According to PET-MAD-S 1.6+D3(BJ) (machine-learned potential), Sn2SSe3 (space group P3m1, #156) has a bulk modulus of 37 GPa.
According to MACE-MPA-0 (machine-learned potential), rock-salt LaAs (space group Fm-3m, #225) has a bulk modulus of 62 GPa. As measured, it has a bulk modulus of 92 GPa.
At the GGA-PBE level, K8SeO3 (space group Pm-3m) shows a bulk modulus of 22 GPa.
According to PET-OMat-S (machine-learned potential), WTa5C6 (space group C2/m, #12) has a bulk modulus of 328 GPa.
At the SevenNet-0 (machine-learned potential) level, PbGe7 (space group P3m1, #156) shows a bulk modulus of 39 GPa.
According to SevenNet-l3i5 (machine-learned potential), SnMgAs2 (space group P3m1, #156) has a bulk modulus of 44 GPa.
At the PET-OMat-S (machine-learned potential) level, MoHfN2 (space group P-6m2, #187) shows a bulk modulus of 274 GPa.
According to PET-OMAD-S (machine-learned potential), CsCl-type ZnY has a bulk modulus of 59 GPa. In the lab, it shows a bulk modulus of 64.2 GPa (single crystal, from single-crystal elastic constants).
According to GGA-PBEsol, Pd5Ba (space group P6/mmm, #191) has a bulk modulus of 122 GPa.
At the rigid-ion Morse (force field) level, Zr2MgO5 (space group Cmcm, #63) shows a bulk modulus of 162 GPa.
At the PET-OMat-S (machine-learned potential) level, Ta2CaO6 (space group P42/mnm, #136) shows a bulk modulus of 173 GPa.
According to rigid-ion Morse (force field), Co5MgO6 (space group Cm, #8) has a bulk modulus of 117 GPa.
At the PET-OMat-S (machine-learned potential) level, Al3TiNi4 (space group Im-3m, #229) (on the lattice of Ni4Al3Sn) shows a bulk modulus of 125 GPa.
At the MACE-MPA-0 (machine-learned potential) level, NbSi4C5 (space group Imm2) shows a bulk modulus of 194 GPa.
At the GFN1-xTB (tight binding) level, GeSi3C4 (space group P3m1, #156) (on the lattice of SnSi3C4) shows a bulk modulus of 179 GPa.
According to PET-OMat-S (machine-learned potential), Pb2GeSi (space group C2/m, #12) has a bulk modulus of 28 GPa.
At the PET-OMat-S (machine-learned potential) level, Cd2Pt2MnCr (space group Pm, #6) shows a bulk modulus of 108 GPa.
According to GGA-PBE, Ru3Pt (space group Pm-3m) has a bulk modulus of 299 GPa.
At the PET-OMat-S (machine-learned potential) level, Ni3CoGe2Si2 (space group Pm, #6) shows a bulk modulus of 157 GPa.
According to PET-MAD-S 1.6 (machine-learned potential), AlPdCuAg (space group F-43m, #216) has a bulk modulus of 132 GPa.
At the PET-MAD-S 1.6+D3(BJ) (machine-learned potential) level, YSc2AlN4 (space group R3m) shows a bulk modulus of 197 GPa.
According to SevenNet-l3i5 (machine-learned potential), Sn2Si2CGe3 (space group Cmm2, #35) has a bulk modulus of 69 GPa.
According to MACE-MPA-0 (machine-learned potential), Al2GaP2Sb (space group P3m1, #156) has a bulk modulus of 74 GPa.
According to PET-OMat-S (machine-learned potential), Na5Cl3Br2 (space group Immm, #71) has a bulk modulus of 22 GPa.
According to vdW-DF-C09, GaBP2 (space group R3m, #160) has a bulk modulus of 109 GPa.
According to GFN1-xTB (tight binding), B4NPAs2 (space group R3m, #160) has a bulk modulus of 187 GPa.
At the DFT-LDA level, AlSrGeH (space group P3m1, #156) shows a bulk modulus of 57 GPa.
According to GGA-PBEsol, AlInN2 (space group Cm, #8) has a bulk modulus of 164 GPa.
According to MACE-MPA-0 (machine-learned potential), SnGeSi3 (space group R3m, #160) has a bulk modulus of 73 GPa.
At the PET-OMAD-S (machine-learned potential) level, CdKSb (space group P4/nmm, #129) shows a bulk modulus of 23 GPa.
According to SevenNet-l3i5 (machine-learned potential), AlGaSc2O6 (space group P-6m2, #187) has a bulk modulus of 186 GPa.
At the PET-MAD-S 1.6 (machine-learned potential) level, InY6Li (space group P-6m2) shows a bulk modulus of 38 GPa.